DFT results

Task: estimate the MACE-MPA-0 (machine-learned potential) result for GaAlAsSb [R3m].
Answer: arithmetic mean of the Voigt and Reuss shear moduli 27.96 GPa, aggregate Young's modulus Y (VRH) 72.02 GPa, elastic stiffness constant C11 101.1 GPa, elastic stiffness constant C12 38.54 GPa, elastic stiffness constant C13 30.03 GPa and elastic stiffness constant C33 109.2 GPa

Experiment gives BN (P63mc) a Knoop hardness of 3400 kgf/mm² (wurtzite). Experiment gives BN (F-43m) a Poisson's ratio of 0.12 (single crystal, dense-aggregate value from single-crystal elastic constants). Experiment gives BN (cubic, F-43m) a shear modulus of 409 GPa (isotropic average). Experiment gives BN (hexagonal, P63/mmc) a Young's modulus of 85.495 GPa (ceramic, 298 K, hot-pressed, parallel to pressing).
Task: estimate the vdW-DF-cx result for wurtzite BN.
Answer: arithmetic mean of the Voigt and Reuss shear moduli 383.2 GPa, aggregate Young's modulus Y (VRH) 860.3 GPa, total-energy difference E − E_P-6m2 -97.49 meV per atom, Hill-averaged Poisson ratio 0.122 and hardness (Vickers, empirical estimate) 57.87 GPa

Task: estimate the PET-OMat-S (machine-learned potential) result for WRuO4 [P-421m].
Answer: arithmetic mean of the Voigt and Reuss shear moduli 101.8 GPa, aggregate Young's modulus Y (VRH) 266.9 GPa, elastic stiffness constant C11 325.2 GPa, elastic stiffness constant C12 225.8 GPa, elastic stiffness constant C13 167.3 GPa and elastic stiffness constant C33 342.5 GPa

Task: estimate the rev-vdW-DF2 result for BiSbTe3 [R3m, no. 160].
Answer: arithmetic mean of the Voigt and Reuss shear moduli 21.53 GPa, aggregate Young's modulus Y (VRH) 53.48 GPa, elastic stiffness constant C11 71.94 GPa, elastic stiffness constant C12 17.83 GPa, elastic stiffness constant C13 24.00 GPa and elastic stiffness constant C33 42.26 GPa